Mn₄HfSc [F4̄3m, #216] | GGA-PBE | magnetic moment per atom 0.4 μB/atom
Ga4Se3S [P3m1], +1.2% shear strain between [11-20] and [0001] | HSE06@PBE | calculated minimum vertical band gap 1.747 eV
FeCoN₂ [P4̄m2, #115], +0.8% biaxial strain in the (001) plane | GGA-PBEsol | mean density of states in a window of roughly ±0.2 eV centred on EF 0.641 states/eV per atom | avg. Fermi velocity vF 3.366 10⁵ m/s | strain energy per atom 1.164 meV atom⁻¹ | average in-plane stress (tensile positive) 2.250 GPa
NiPtCo₂Si₄ [Pm, #6] | GGA-PBE | cell volume per atom 13 Å^3/atom
MoNbTi₂Zr₄Si₈ [Cm, #8], -1.6% uniaxial strain along [010] | GGA-PBE | maximum distance from Mo to its first-shell neighbors 2.809 Å | mean transverse normal strain 0.515 %
cubic perovskite cesium tin bromide, +2% uniaxial strain along [110], other dimensions held | GGA-PBE | mh* (harmonic average over directions) 0.084 m_0 | strain energy per atom 1.503 meV atom⁻¹ | stress along the uniaxial loading direction (positive for tension) 0.572 GPa
Sb2SeTe2, sheet | PBE+D3 (remark: doubtful) | ionization energy 5.5 eV
MoBr₃ (molybdenum tribromide) [P6₃/mcm, #193], +1.6% biaxial strain in the (10-10) plane | PBE+D3(BJ) (remark: doubtful: the k-mesh, or the interpolation on it, may be too coarse) | magnetic moment per atom 0.5 μB/atom
BeO (beryllium oxide) [F4̄3m, #216], +1.6% biaxial strain in the (111) plane | r2SCAN meta-GGA | cell volume per atom 7 Å^3/atom; vs measured: unstrained BeO (P63mc): volume 6.90 Å³/atom (diffraction)
WC-type tantalum arsenide, +3% biaxial strain in the (0001) plane, other dimensions held | optB88-vdW | calculated band gap 0.0 eV
Al₂W₃Nb₃ [R32, #155] | GGA-PBEsol | cell volume per atom 16 Å^3/atom
SnFeMn [P6₃/mmc, #194] | GGA-PBEsol | cell volume per atom 14 Å^3/atom